{"formula": "YMgAu2", "sg": "Fm-3m", "xc": "r2SCAN", "remark": "metallic, and in good metals electrons carry most of the heat", "B/G": 4.49, "P-wave velocity VP [km s⁻¹]": 3.42, "S-wave velocity VS [km s⁻¹]": 1.42, "mean sound speed [km s⁻¹]": 1.60, "Debye characteristic temperature [K]": 174, "theoretical minimum κL [W/(m K)]": 0.46}
{"formula": "ScCuAl₅", "sg": "P4/mmm, #123", "xc": "r2SCAN", "450 nm reflectance [%]": 57, "550 nm reflectance [%]": 58, "633 nm reflectance [%]": 56, "650 nm reflectance [%]": 54}
{"formula": "CuSc₂NpO₈", "sg": "C2/m, #12", "xc": "r2SCAN", "remark": "Its Cu is formally divalent, but has no moment here. Opposed spins weren't tried, and may lie lower and have a far wider gap, so this state and its values may be false", "m*h,b [m_0]": 1.9, "hole effective mass at 9° from [101] [m_0]": 2.7, "hole effective mass at 5° from [101̄] [m_0]": 8.4}
{"formula": "EuZrS₃", "sg": "Pnma, #62", "xc": "HSE06", "calculated band gap Eg [eV]": 0.53, "measured": "optical gap = 1.09 eV (at an unstated temperature, by ultraviolet-visible-near-infrared spectroscopy)"}
{"formula": "Ti₂Fe₃Si", "sg": "P6₃/mmc, #194", "xc": "r2SCAN", "avg. Im ε_inter for λ from 800 to 2500 nm": 48}
{"formula": "YMgPt₂P₂", "sg": "P6₃/mmc, #194", "xc": "r2SCAN", "mean Y Bader volume [Å³]": 14.3, "mean Mg Bader volume [Å³]": 5.7, "mean Pt Bader volume [Å³]": 23.7, "mean P Bader volume [Å³]": 19.0}
{"formula": "Sr₂SnO(PO₄)₂", "sg": "C2/c, #15", "xc": "HSE06", "calculated Eg^dir [eV]": 5.58, "calculated electronic band gap Eg with SOC included [eV]": 5.56, "calculated lowest direct bandgap including spin-orbit interaction [eV]": 5.58}
{"formula": "post-perovskite MgGeO3", "sg": "Cmcm", "xc": "r2SCAN", "mean Mg Bader volume [Å³]": 4.7, "mean Ge Bader volume [Å³]": 6.0, "mean O Bader volume [Å³]": 11.6}
{"formula": "V₂InC", "sg": "R3̄m, #166", "xc": "r2SCAN", "absorptive part of the interband relative permittivity at 0.5 eV": 66, "absorptive part of the interband relative permittivity at 0.75 eV": 37, "absorptive part of the interband relative permittivity at 1 eV": 32, "absorptive part of the interband relative permittivity at 1.25 eV": 24, "absorptive part of the interband relative permittivity at 1.5 eV": 22, "absorptive part of the interband relative permittivity at 2 eV": 24}
{"formula": "Cs₃ReCl₂F₆", "sg": "C2/m, #12", "xc": "r2SCAN", "modulus of the Re atomic spin moment with SO coupling [μ_B]": 0.88, "total spin magnetic moment with spin-orbit coupling [μB per formula unit]": 1.93}
{"formula": "ordered FeI₂.₅Br₀.₅", "sg": "P1, #1", "xc": "r2SCAN+U+rVV10", "calculated Eg^dir [eV]": 1.18, "calculated electronic band gap Eg with SOC included [eV]": 0.91}
{"formula": "HfRhGa", "sg": "P6̄2m, #189", "xc": "r2SCAN", "Ga quadrupolar coupling magnitude [MHz]": 23.1, "highest pure quadrupole resonance frequency of gallium [MHz]": 11.6}
{"formula": "LaRhGa", "sg": "P6̄2m, #189", "xc": "r2SCAN", "11 component of the elastic stiffness tensor in Voigt notation [GPa]": 113, "12 component of the elastic stiffness tensor in Voigt notation [GPa]": 67.0, "13 component of the elastic stiffness tensor in Voigt notation [GPa]": 97.0, "33 component of the elastic stiffness tensor in Voigt notation [GPa]": 133, "44 component of the elastic stiffness tensor in Voigt notation [GPa]": 34.5}
{"formula": "Tl₂UBr₆", "sg": "P1̄, #2", "xc": "HSE06", "calculated band gap Eg [eV]": 2.95}
{"formula": "CuAu₄ZnAl₂", "sg": "R3̄m, #166", "xc": "r2SCAN", "Cu 3d partial density of states at the Fermi level per eV per Cu atom": 0.078, "Au 5d partial density of states at the Fermi level per eV per Au atom": 0.062, "Zn 3d partial density of states at the Fermi level per eV per Zn atom": 0.006, "Al 3p partial density of states at the Fermi level per eV per Al atom": 0.31}
{"formula": "Ni₆RhPd", "sg": "P4/mmm, #123", "xc": "r2SCAN", "remark": "metallic, and in good metals electrons carry most of the heat", "B/G": 2.13, "P-wave velocity VP [km s⁻¹]": 5.88, "S-wave velocity VS [km s⁻¹]": 3.16, "mean sound speed [km s⁻¹]": 3.52, "Debye characteristic temperature [K]": 463, "theoretical minimum κL [W/(m K)]": 1.3}